compound, space group, system, theory, remark, result, experiment
ordered MgS0.5Te0.5, P3m1, -, PET-MAD-S 1.6+D3(BJ) (machine-learned potential), -, shear modulus (Hill average) 18.08 GPa; Young's modulus (Hill average) 47.95 GPa; elastic constant C11 72.03 GPa; elastic constant C12 34.76 GPa; elastic constant C13 31.26 GPa; elastic constant C33 74.60 GPa, -
Ge7SnS4Se4, Cmmm, -, MACE-MPA-0 (machine-learned potential), -, volume 22 Å³ per atom, -
Sn2CGe, P-4m2, 6 GPa, GGA-PBEsol, -, change in volume -6.313 %, -
YAlTaNbO8, P2, at the lattice parameters of YScTaNbO8, GGA-PBEsol, doubtful, mean electron effective mass 2.93 electron masses, -
Al2NP, R3m, +0.75% biaxial strain in the (0001) plane, PBE+D3(BJ), -, volume 15 Å³ per atom, -
cubic La2O3, Ia-3, -, GGA-PBE, -, density 5.808 g/cm³; mean distance to the nearest neighbour 2.432 Å; lattice constant a 11.42 Å; mean distance from the La site to its 6 nearest neighbours 2.456 Å, "density = 5.898 g/cm³ (cubic), a = 11.38 Å (bixbyite type)"
zinc blende GaN, -, 10 GPa, GFN1-xTB (tight binding), -, volume 12 Å³ per atom, GaN (P63mc) at ambient pressure: volume = 11.52 Å³/atom (diffraction)
B2 MnZn, Pm-3m, -3.6% biaxial strain parallel to (001), GGA-PBEsol, -, net magnetic moment 0.0 μB per atom, -
ZrGeO4, P-4m2, at 12 GPa, GLLB-SC, -, calculated smallest direct gap 3.200 eV, -
Ti5Te4, I4/m, -, r²SCAN+rVV10, -, density of states within about 0.2 eV of the Fermi level 0.717 states/eV per atom, -
TiW, Cmmm, "+3% uniaxial strain along [010], other dimensions held", r²SCAN, without LO-TO splitting, highest zone-center phonon frequency 226 cm⁻¹, -
Fe6CoNi5, P4/mmm, +1% biaxial strain in the (001) plane, MACE-MPA-0 (machine-learned potential), -, "energy relative to the unstrained cell 1.538 meV/atom; mean in-plane stress, positive in tension 2.076 GPa", -
MgLa6Al, P4/mmm, -, GGA-PBEsol, -, lowest optical phonon at the zone centre (negative if imaginary) 26.66 cm⁻¹, -
Na2CuNbO4, P-6m2, 6 GPa, GGA-PBE, -, lattice constant a 3.452 Å; lattice constant c 9.783 Å; density 4.382 g/cm³; mean distance to the nearest neighbour 2.008 Å; shortest distance from O to its first shell of neighbours 1.878 Å; longest distance from O to its first shell of neighbours 1.993 Å, -
SiGe, Imm2, -, GFN1-xTB (tight binding), -, volume 23 Å³ per atom, -
diamond cubic Si, Fd-3m, -, HSE, -, calculated band gap 1.2 eV, "band gap = 1.12 eV (diamond cubic, 300 K, absorptance spectroscopy with Tauc analysis)"
ordered Sn1.5Ge0.5C, Cmc21, -, GGA-PBE, -, volume 20 Å³ per atom, -
buetschliite (K2CaC2O6), -, "uniaxial [1-100] strain of +4.5%, laterally clamped", GGA-PBEsol, -, mean distance to the nearest neighbour 1.670 Å; shortest distance from O to its first shell of neighbours 1.299 Å; longest distance from O to its first shell of neighbours 1.300 Å, -
HfMoS4, P-6m2, -1.5% biaxial strain parallel to (0001), DFT-LDA, doubtful, density of states within about 0.2 eV of the Fermi level 0.136 states/eV per atom, -
antiperovskite Mn3GaC, Pm-3m, spins ferromagnetic, GGA-PBEsol, -, volume 11 Å³ per atom, Mn3GaC (Pm-3m): volume = 11.83 Å³/atom (diffraction)
In2GaP2As, P3m1, -, PBE+D3(BJ), -, formation energy -0.2 eV per atom, -
Cs2AuInI6, P4/mmm, -, GGA-PBE, doubtful: it includes the strain energy of another functional's geometry, formation energy -1.0 eV per atom, -
ordered AlAs0.8Sb0.2, I-4m2, +0.5% biaxial strain parallel to (001), PET-MAD-S 1.6 (machine-learned potential), -, "energy relative to the unstrained cell 0.362 meV/atom; mean in-plane stress, positive in tension 0.478 GPa", -
ordered CoGa0.5Al0.5, P4/mmm, -, WC, -, density of states within about 0.2 eV of the Fermi level 0.535 states/eV per atom; mean Fermi velocity 2.534 10⁵ m/s, -